First-principles data

[r2SCAN] Al2 C6 Mo2 Nb1 Ta3 (Pm): cell volume per atom = 11.6 Å³ per atom
[r2SCAN] LaFeCN (P4/nmm): cell volume per atom = 12.2 Å³ per atom
[PBEsol] Cr1 Ge1 O4 (I41md): cell volume per atom = 9.4 Å³ per atom
[PBEsol] Nb2Co2GaSb (I-42d): cell volume per atom = 16.1 Å³ per atom
[MACE-MPA-0 (machine-learned potential)] V-Co-Rh-Pt compound V2Co2RhPt (Pm): cell volume per atom = 13.0 Å³ per atom
[r²SCAN+rVV10] Mg-Rh-Ni compound MgRh2Ni (I-4m2): cell volume per atom = 13.3 Å³ per atom
[r²SCAN+rVV10+SOC] TlBr (P63/mmc): cell volume per atom = 35.2 Å³ per atom; vs expt.: TlBr (Pm-3m): volume = 31.52 Å³/atom (diffraction)
[optB88-vdW] PdNb2S6 (C2/m): cell volume per atom = 19.8 Å³ per atom
[HSE06] Ca5Mg3C16 (calcium magnesium carbide) (Fmmm): cell volume per atom = 15.7 Å³ per atom
[PBEsol] SrAuZn2Ge (Fmm2): cell volume per atom = 20.0 Å³ per atom
[r2SCAN] Ti-Al compound Ti5Al (Cmmm): cell volume per atom = 16.9 Å³ per atom
[HSE06] Ti-Ag compound TiAg5 (P4/mmm): cell volume per atom = 17.5 Å³ per atom
[MACE-MPA-0 (machine-learned potential)] Rh-Ni compound Rh2Ni (P-3m1): cell volume per atom = 13.3 Å³ per atom
[MS-PBEl] alpha-Ta2C: cell volume per atom = 13.7 Å³ per atom; vs expt.: volume = 13.77 Å³/atom (293 K, diffraction)
[r2SCAN] ZrTi5Sn2 (Pmm2): cell volume per atom = 18.7 Å³ per atom
[r²SCAN+rVV10] Ca1 O4 Sb2 (C2/m): cell volume per atom = 16.4 Å³ per atom